First-principles data

Calculations on WVC2 in R3m with MACE-MPA-0 (machine-learned potential) (remark: without LO-TO splitting) yield a top zone-centre optical mode of 589 cm^-1.
In the lab, LaPO4 (P21/c) shows a highest zone-centre phonon of 1092 cm⁻¹ (powder, 295 K, infrared absorption). With PBEsol, we obtain for LaPO4 in I41/amd (remark: without LO-TO splitting) a top zone-centre optical mode of 998 cm^-1.
Calculations on MgGeO2 in R-3m with PET-OMAD-S (machine-learned potential) (remark: without LO-TO splitting) yield a top zone-centre optical mode of 507 cm^-1.
When ZnS (F-43m) is measured, the highest zone-centre phonon is 277 cm⁻¹ (Raman scattering at room temperature). Calculations on wurtzite zinc sulfide (wurtzite starting geometry) with PBEsol (remark: without LO-TO splitting) yield a top zone-centre optical mode of 337 cm^-1.
As measured, unstrained Mg2Si (Fm-3m) has a highest zone-centre phonon of 266.9 cm⁻¹ (300 K, infrared-active TO mode). With PBEsol, we obtain for antifluorite magnesium silicide (uniaxially strained by +2.4% along [111]) (remark: without LO-TO splitting) a top zone-centre optical mode of 284 cm^-1.
With MACE-MPA-0 (machine-learned potential), we obtain for Zr2HfN3 in P-3m1 (remark: without LO-TO splitting) a top zone-centre optical mode of 481 cm^-1.
Calculations on TiNbMoAl in F-43m with SevenNet-0 (machine-learned potential) (remark: without LO-TO splitting) yield a top zone-centre optical mode of 228 cm^-1.
Calculations on rock salt scandium antimonide (+1% biaxial strain parallel to (110)) with MACE-MPA-0 (machine-learned potential) (remark: without LO-TO splitting) yield a top zone-centre optical mode of 195 cm^-1.
Calculations on MgCdSe2 in R3m with PBE (remark: without LO-TO splitting) yield a top zone-centre optical mode of 270 cm^-1.
Calculations on ZrNbSi2 in R-3m with r2SCAN (remark: without LO-TO splitting) yield a top zone-centre optical mode of 373 cm^-1.
Calculations on AuCuSn2 in P-3m1 with revPBE (remark: without LO-TO splitting) yield a top zone-centre optical mode of 194 cm^-1.
Measurements on LiBr (Fm-3m) find a highest zone-centre phonon of 170 cm⁻¹ (film, far-infrared transmission). With PBE, we obtain for NaCl-type lithium bromide (remark: without LO-TO splitting) a top zone-centre optical mode of 142 cm^-1.